{"compound": "Cu2GaN2I", "space_group": "I-4m2", "method": "PBE", "density of states within about 0.2 eV of the Fermi level [states/eV per atom]": 0.376}
{"compound": "ordered Sn₀.₂₅Si₀.₇₅C", "space_group": "Amm2, orthorhombic", "system": "[001] axis strained uniaxially by +4.5%", "method": "PET-OMat-S (machine-learned potential)", "volume [Å³/atom]": 12.2}
{"compound": "BiSnSbTe₄", "system": "two-dimensional structure", "method": "PBEsol", "remark": "doubtful", "hole mass (harmonic mean over directions) [m_e]": 0.194}
{"compound": "rhenium chromium oxide (ReCrO₄)", "space_group": "Immm, orthorhombic", "system": "[001] axis strained uniaxially by +1.5%", "experiment": "unstrained ReCrO4 (C2/m): volume 10.23 Å³/atom (diffraction)", "method": "MACE-MPA-0 (machine-learned potential)", "volume [Å³/atom]": 10.9}
{"compound": "Ti₄CoAl₇ intermetallic", "space_group": "Imm2, orthorhombic", "system": "under biaxial strain of -1.5% in the (001) plane", "method": "SevenNet-l3i5 (machine-learned potential)", "volume [Å³/atom]": 15.2}
{"compound": "cobalt nickel silicide (Co₃NiSi₈)", "space_group": "C2/m, monoclinic", "system": "[010] axis strained uniaxially by +1%", "method": "r²SCAN", "longest distance from Co to its first shell of neighbours [Å]": 2.314, "mean transverse strain [%]": -0.291}
{"compound": "hexagonal close-packed ruthenium", "experiment": "volume 13.57 Å³/atom (diffraction)", "method": "GFN1-xTB (tight binding)", "volume [Å³/atom]": 14.1}
{"compound": "GaInSbCl", "space_group": "P3m1, trigonal", "method": "vdW-DF-C09", "density of states within about 0.2 eV of the Fermi level [states/eV per atom]": 0.306}